AgCNTe (space group Pnnm)
functional: PET-OMat-S (machine-learned potential)
arithmetic mean of the Voigt and Reuss shear moduli: 6.91 GPa
polycrystalline Young's modulus (Hill): 16.01 GPa
ν_VRH: 0.158
polycrystalline longitudinal sound velocity: 2.119 km s⁻¹
transverse elastic wave velocity in the polycrystal: 1.350 km s⁻¹
Debye temperature ΘD from the average sound velocity: 144.4 K

TaTi2N3 (space group R32)
functional: PET-OMat-S (machine-learned potential)
arithmetic mean of the Voigt and Reuss shear moduli: 190.8 GPa
polycrystalline Young's modulus (Hill): 465.6 GPa
elastic constant C11: 520.9 GPa
elastic constant C12: 128.5 GPa
elastic constant C13: 130.3 GPa
elastic constant C33: 698.5 GPa

In₄PN₂Sb (space group P4̄m2, no. 115)
functional: PET-OMAD-S (machine-learned potential)
arithmetic mean of the Voigt and Reuss shear moduli: 24.87 GPa
polycrystalline Young's modulus (Hill): 67.45 GPa
elastic constant C11: 113.4 GPa
elastic constant C12: 58.07 GPa
elastic constant C13: 64.44 GPa
elastic constant C33: 103.3 GPa

BaCaAg₂As₂ (space group P3̄m1, no. 164)
functional: BEEF-vdW
arithmetic mean of the Voigt and Reuss shear moduli: 26.36 GPa
polycrystalline Young's modulus (Hill): 66.17 GPa
elastic constant C11: 103.9 GPa
elastic constant C12: 39.69 GPa
elastic constant C13: 21.50 GPa
elastic constant C33: 57.02 GPa

MnPtSe₄ (space group P1̄, no. 2)
functional: r2SCAN+rVV10
arithmetic mean of the Voigt and Reuss shear moduli: 23.66 GPa
polycrystalline Young's modulus (Hill): 59.80 GPa
highest Γ-point phonon frequency of the simulation cell: 278.9 1/cm
largest local spin magnetic moment μ_spin: 3.381 Bohr magnetons
ν_VRH: 0.264

GaAlPSb (space group Pmc2₁, no. 26)
functional: PET-OMAD-S (machine-learned potential)
arithmetic mean of the Voigt and Reuss shear moduli: 33.08 GPa
polycrystalline Young's modulus (Hill): 84.36 GPa
ν_VRH: 0.275
empirically predicted hardness HV: 4.996 GPa
polycrystalline longitudinal sound velocity: 4.990 km s⁻¹
transverse elastic wave velocity in the polycrystal: 2.780 km s⁻¹

Ta₃Mo₃Pt₂ (space group R32, no. 155)
functional: PET-MAD-S 1.6 (machine-learned potential)
arithmetic mean of the Voigt and Reuss shear moduli: 74.47 GPa
polycrystalline Young's modulus (Hill): 198.4 GPa
highest Γ-point phonon frequency of the simulation cell: 237.6 1/cm
enthalpy of mixing ΔH_mix from the Pm3̄n end members Mo₃Pt and Ta₃Pt: -78.03 meV/atom
ν_VRH: 0.332
polycrystalline longitudinal sound velocity: 4.361 km s⁻¹

CuAsSe (space group P-3m1)
functional: PET-OMat-S (machine-learned potential)
arithmetic mean of the Voigt and Reuss shear moduli: 18.56 GPa
polycrystalline Young's modulus (Hill): 50.78 GPa
elastic constant C11: 90.90 GPa
elastic constant C12: 59.94 GPa
elastic constant C13: 40.43 GPa
elastic constant C33: 113.9 GPa

Na₂MgSbH (space group P4/mmm, no. 123)
functional: PET-MAD-S 1.6 (machine-learned potential)
arithmetic mean of the Voigt and Reuss shear moduli: 28.27 GPa
polycrystalline Young's modulus (Hill): 65.84 GPa
elastic constant C11: 91.75 GPa
elastic constant C12: -6.61 GPa
elastic constant C13: 19.80 GPa
elastic constant C33: 47.86 GPa

ZrTa (space group P4/nmm)
functional: PET-OMAD-S (machine-learned potential)
arithmetic mean of the Voigt and Reuss shear moduli: 24.12 GPa
polycrystalline Young's modulus (Hill): 67.19 GPa
elastic constant C11: 135.7 GPa
elastic constant C12: 99.21 GPa
elastic constant C13: 88.67 GPa
elastic constant C33: 121.2 GPa

Ti₄GeC₂P (space group P6̄m2, no. 187)
functional: PET-OMAD-S (machine-learned potential)
arithmetic mean of the Voigt and Reuss shear moduli: 109.2 GPa
polycrystalline Young's modulus (Hill): 268.9 GPa
elastic constant C11: 271.7 GPa
elastic constant C12: 96.59 GPa
elastic constant C13: 113.9 GPa
elastic constant C33: 313.1 GPa

YAgSe2 (space group P3m1)
functional: PET-OMAD-S (machine-learned potential)
arithmetic mean of the Voigt and Reuss shear moduli: 15.25 GPa
polycrystalline Young's modulus (Hill): 42.15 GPa
elastic constant C11: 92.05 GPa
elastic constant C12: 44.38 GPa
elastic constant C13: 46.23 GPa
elastic constant C33: 79.48 GPa

Mg₃STe₂ (space group Imm2, no. 44)
functional: PET-MAD-S 1.6 (machine-learned potential)
arithmetic mean of the Voigt and Reuss shear moduli: 15.80 GPa
polycrystalline Young's modulus (Hill): 42.06 GPa
ν_VRH: 0.331
polycrystalline longitudinal sound velocity: 4.308 km s⁻¹
transverse elastic wave velocity in the polycrystal: 2.164 km s⁻¹
Debye temperature ΘD from the average sound velocity: 233.7 K

Cr₈MgGa (space group P1̄, no. 2)
functional: MACE-MPA-0 (machine-learned potential)
arithmetic mean of the Voigt and Reuss shear moduli: 85.31 GPa
polycrystalline Young's modulus (Hill): 214.7 GPa
highest Γ-point phonon frequency of the simulation cell: 313.4 1/cm
enthalpy of mixing ΔH_mix from the I4/m end members Cr₄Mg and Cr₄Ga: -3.801 meV/atom
ν_VRH: 0.258
polycrystalline longitudinal sound velocity: 6.262 km s⁻¹

MnNi₄ (space group Immm, no. 71)
functional: MEAM (force field)
arithmetic mean of the Voigt and Reuss shear moduli: 76.46 GPa
polycrystalline Young's modulus (Hill): 200.8 GPa
ν_VRH: 0.313
polycrystalline longitudinal sound velocity: 5.724 km s⁻¹
transverse elastic wave velocity in the polycrystal: 2.987 km s⁻¹
Debye temperature ΘD from the average sound velocity: 444.4 K
measured: MnNi4 (alloy, Fm-3m): Young's modulus 191 GPa (nanoindentation)

K2AuH (space group R-3m)
functional: WC
arithmetic mean of the Voigt and Reuss shear moduli: 5.17 GPa
polycrystalline Young's modulus (Hill): 13.78 GPa
elastic constant C11: 16.71 GPa
elastic constant C12: 9.99 GPa
elastic constant C13: 11.41 GPa

Cd₅ZnS₄Te₂ (space group P3m1, no. 156)
functional: PET-OMat-S (machine-learned potential)
arithmetic mean of the Voigt and Reuss shear moduli: 15.42 GPa
polycrystalline Young's modulus (Hill): 41.58 GPa
elastic constant C11: 62.91 GPa
elastic constant C12: 35.41 GPa
elastic constant C13: 33.80 GPa
elastic constant C33: 82.30 GPa

YScPdPt (space group Amm2, no. 38)
functional: PET-OMat-S (machine-learned potential)
arithmetic mean of the Voigt and Reuss shear moduli: 30.01 GPa
polycrystalline Young's modulus (Hill): 81.74 GPa
ν_VRH: 0.362
polycrystalline longitudinal sound velocity: 3.990 km s⁻¹
transverse elastic wave velocity in the polycrystal: 1.855 km s⁻¹
Debye temperature ΘD from the average sound velocity: 226.4 K

Zn₂Sb₂O₇ (space group C2/m, no. 12)
functional: MACE-MPA-0 (machine-learned potential)
arithmetic mean of the Voigt and Reuss shear moduli: 26.98 GPa
polycrystalline Young's modulus (Hill): 72.29 GPa
highest Γ-point phonon frequency of the simulation cell: 857.7 1/cm
ν_VRH: 0.340
polycrystalline longitudinal sound velocity: 4.769 km s⁻¹
transverse elastic wave velocity in the polycrystal: 2.349 km s⁻¹

Ga₄Al₃N₅P₂ (space group Cm, no. 8)
functional: PET-MAD-S 1.6 (machine-learned potential)
arithmetic mean of the Voigt and Reuss shear moduli: 81.46 GPa
polycrystalline Young's modulus (Hill): 205.1 GPa
ν_VRH: 0.259
empirically predicted hardness HV: 12.30 GPa
polycrystalline longitudinal sound velocity: 7.530 km s⁻¹
transverse elastic wave velocity in the polycrystal: 4.295 km s⁻¹

Rh3CuIn4 (space group P4/mmm)
functional: MACE-MPA-0 (machine-learned potential)
arithmetic mean of the Voigt and Reuss shear moduli: 30.93 GPa
polycrystalline Young's modulus (Hill): 85.56 GPa
elastic constant C11: 133.8 GPa
elastic constant C12: 117.6 GPa
elastic constant C13: 110.5 GPa
elastic constant C33: 155.4 GPa

LuGeS (space group P4/nmm, no. 129)
functional: PET-MAD-S 1.6 (machine-learned potential)
arithmetic mean of the Voigt and Reuss shear moduli: 62.44 GPa
polycrystalline Young's modulus (Hill): 151.8 GPa
elastic constant C11: 187.0 GPa
elastic constant C12: 46.22 GPa
elastic constant C13: 41.68 GPa
elastic constant C33: 168.2 GPa

Y₆InSnC₂ (space group Fm3̄m, no. 225)
functional: MACE-MPA-0 (machine-learned potential)
arithmetic mean of the Voigt and Reuss shear moduli: 61.26 GPa
polycrystalline Young's modulus (Hill): 147.2 GPa
elastic constant C11: 161.7 GPa
elastic constant C12: 42.63 GPa
elastic constant C44: 62.45 GPa
ν_VRH: 0.202

IrIn2 (space group I4/mcm)
functional: PET-OMat-S (machine-learned potential)
arithmetic mean of the Voigt and Reuss shear moduli: 41.16 GPa
polycrystalline Young's modulus (Hill): 106.7 GPa
elastic constant C11: 126.5 GPa
elastic constant C12: 78.48 GPa
elastic constant C13: 45.63 GPa
elastic constant C33: 197.6 GPa

InGaAl₃N₅ (space group Imm2, no. 44)
functional: r²SCAN
arithmetic mean of the Voigt and Reuss shear moduli: 103.8 GPa
polycrystalline Young's modulus (Hill): 264.0 GPa
ν_VRH: 0.272
empirically predicted hardness HV: 15.68 GPa
polycrystalline longitudinal sound velocity: 8.280 km s⁻¹

ordered ZnSe₀.₆Te₀.₄ (space group Imm2, no. 44)
functional: SevenNet-0+D3(BJ) (machine-learned potential)
arithmetic mean of the Voigt and Reuss shear moduli: 16.07 GPa
polycrystalline Young's modulus (Hill): 44.12 GPa
ν_VRH: 0.373
polycrystalline longitudinal sound velocity: 3.805 km s⁻¹
transverse elastic wave velocity in the polycrystal: 1.713 km s⁻¹
Debye temperature ΘD from the average sound velocity: 197.2 K

Sr₃Se₂Te (space group P3̄m1, no. 164)
functional: PET-OMat-S+D3(BJ) (machine-learned potential)
arithmetic mean of the Voigt and Reuss shear moduli: 26.73 GPa
polycrystalline Young's modulus (Hill): 66.01 GPa
elastic constant C11: 74.20 GPa
elastic constant C12: 21.08 GPa
elastic constant C13: 28.93 GPa
elastic constant C33: 67.29 GPa

ordered Ga₀.₅Al₀.₅Sb (space group R3m, no. 160)
functional: GGA-PBEsol
arithmetic mean of the Voigt and Reuss shear moduli: 27.72 GPa
polycrystalline Young's modulus (Hill): 70.29 GPa
elastic constant C11: 90.21 GPa
elastic constant C12: 31.76 GPa
elastic constant C13: 27.23 GPa
elastic constant C33: 101.5 GPa

Al₂Ga₂P₂NSb (space group Pmm2, no. 25)
functional: PET-OMAD-S (machine-learned potential)
arithmetic mean of the Voigt and Reuss shear moduli: 44.78 GPa
polycrystalline Young's modulus (Hill): 114.2 GPa
ν_VRH: 0.275
polycrystalline longitudinal sound velocity: 5.783 km s⁻¹
transverse elastic wave velocity in the polycrystal: 3.221 km s⁻¹
Debye temperature ΘD from the average sound velocity: 401.5 K

Zn₂OS (space group I4̄2d, no. 122)
functional: MACE-MPA-0+D3(BJ) (machine-learned potential)
arithmetic mean of the Voigt and Reuss shear moduli: 32.32 GPa
polycrystalline Young's modulus (Hill): 86.98 GPa
elastic constant C11: 117.0 GPa
elastic constant C12: 80.09 GPa
elastic constant C13: 83.40 GPa
elastic constant C33: 117.2 GPa

Ba₂SrCa₃Mg₆ (space group C2/m, no. 12)
functional: SevenNet-0 (machine-learned potential)
arithmetic mean of the Voigt and Reuss shear moduli: 8.48 GPa
polycrystalline Young's modulus (Hill): 22.16 GPa
highest Γ-point phonon frequency of the simulation cell: 154.2 1/cm
enthalpy of mixing ΔH_mix from the P4/mmm end members BaCaMg₂ and SrCaMg₂: -0.484 meV/atom
ν_VRH: 0.307
polycrystalline longitudinal sound velocity: 3.530 km s⁻¹

B₄NAs₂Bi (space group I4̄, no. 82)
functional: SevenNet-l3i5 (machine-learned potential)
arithmetic mean of the Voigt and Reuss shear moduli: 65.73 GPa
polycrystalline Young's modulus (Hill): 168.7 GPa
elastic constant C11: 182.2 GPa
elastic constant C12: 87.24 GPa
elastic constant C13: 108.2 GPa
elastic constant C33: 206.0 GPa